DFT results

r2SCAN+D4 gives sulfur(IV) chloride (P2/c, monoclinic) a cell volume per atom of 27.4 Å^3/atom.
r²SCAN gives Ba3MgSb2O9 (P6_3/mmc, hexagonal) a cell volume per atom of 14.3 Å^3/atom. Experimentally, Ba3MgSb2O9 (P63/mmc) has a volume of 14.21 Å³/atom (diffraction).
r²SCAN gives W6Ni6C (Fd-3m) a cell volume per atom of 12.2 Å^3/atom.
r²SCAN predicts that SmMgTl (P-62m) has a cell volume per atom of 26.3 Å^3/atom. In the lab, it shows a volume of 25.92 Å³/atom (diffraction).
r²SCAN predicts that Re2IrGa intermetallic (Cmcm, orthorhombic) has a cell volume per atom of 14.6 Å^3/atom.
r²SCAN predicts that PbZr(BO3)2 (R-3, rhombohedral) has a cell volume per atom of 12.4 Å^3/atom.
r²SCAN gives Ca3Y2Ni2 intermetallic (P-6m2, hexagonal) a cell volume per atom of 31.6 Å^3/atom.
GGA-PBE gives MnS3 (manganese sulfide) (Pnma, orthorhombic) a cell volume per atom of 16.3 Å^3/atom.
r2SCAN+U gives Li5Cr3O8 (lithium chromium oxide) (P1, triclinic) a cell volume per atom of 8.4 Å^3/atom.
r²SCAN gives Li3CeAs2 (lithium cerium arsenide) (P-3m1, trigonal) a cell volume per atom of 18.8 Å^3/atom.
GGA-PBE gives Cs2Au2SnS4 (cesium gold tin sulfide) (Fddd, orthorhombic) a cell volume per atom of 33.3 Å^3/atom. Experimentally, it has a volume of 29.98 Å³/atom (diffraction).
r²SCAN predicts that NbNiIr intermetallic (Imm2, orthorhombic) has a cell volume per atom of 14.2 Å^3/atom.
r²SCAN predicts that CsCoFeO4 (cesium cobalt iron oxide) (P31c, trigonal) has a cell volume per atom of 18.1 Å^3/atom.
r²SCAN gives ScHCl2 (P6_3/mmc, hexagonal) a cell volume per atom of 17.6 Å^3/atom.
r²SCAN predicts that FeNi3 intermetallic (R-3m, rhombohedral) has a cell volume per atom of 10.8 Å^3/atom. As measured, FeNi3 (Pm-3m) has a volume of 11.14 Å³/atom (diffraction).
GGA-PBE gives CaNi2B (calcium nickel boride) (P6_222, hexagonal) a cell volume per atom of 13.6 Å^3/atom.
GGA-PBE gives erbium monosilicide (Cmcm, orthorhombic) a cell volume per atom of 21.0 Å^3/atom. In experiments on ErSi (Cmcm), the volume is 20.49 Å³/atom (diffraction).
r²SCAN gives Hf4NiP (hafnium nickel phosphide) (P4/mcc, tetragonal) a cell volume per atom of 17.8 Å^3/atom.
r2SCAN+rVV10 gives Mo3Se4Cl4 (P3m1, trigonal) a cell volume per atom of 21.8 Å^3/atom.
r²SCAN predicts that BaFe2N2 (Ibam) has a cell volume per atom of 17.9 Å^3/atom.
r²SCAN predicts that MgSn(BO3)2 (R-3) has a cell volume per atom of 9.6 Å^3/atom. When it is measured, the volume is 9.55 Å³/atom (diffraction).
r²SCAN gives dilithium oxalate (P2_1/c, monoclinic) a cell volume per atom of 9.3 Å^3/atom.
GGA-PBE gives CaB2O3F2 (P31m, trigonal) a cell volume per atom of 9.8 Å^3/atom.
GGA-PBE gives YTa2C2 (yttrium tantalum carbide) (R-3m, rhombohedral) a cell volume per atom of 14.7 Å^3/atom.
r2SCAN+rVV10 gives Mg(BH4)2 (P-3m1) a cell volume per atom of 8.9 Å^3/atom.
r2SCAN+U gives Sm2Mn3O8 (samarium manganese oxide) (C2/m, monoclinic) a cell volume per atom of 12.6 Å^3/atom.
r²SCAN gives V5Sb4 (vanadium antimonide) (I4/m, tetragonal) (no spin) a cell volume per atom of 18.6 Å^3/atom.
r2SCAN+rVV10 gives ArK2Te (Fm-3m, cubic) a cell volume per atom of 35.2 Å^3/atom.
r²SCAN predicts that UPd5Al2 intermetallic (I4/mmm, tetragonal) has a cell volume per atom of 16.1 Å^3/atom.
r²SCAN gives Li6ZnO4 (lithium zinc oxide) (P4_2/nmc, tetragonal) a cell volume per atom of 8.8 Å^3/atom.
r²SCAN gives Y3Ge2 (yttrium germanide) (P4/mbm, tetragonal) a cell volume per atom of 24.5 Å^3/atom.
GGA-PBEsol gives strontium fluorotitanate (R-3m, rhombohedral) a cell volume per atom of 12.8 Å^3/atom.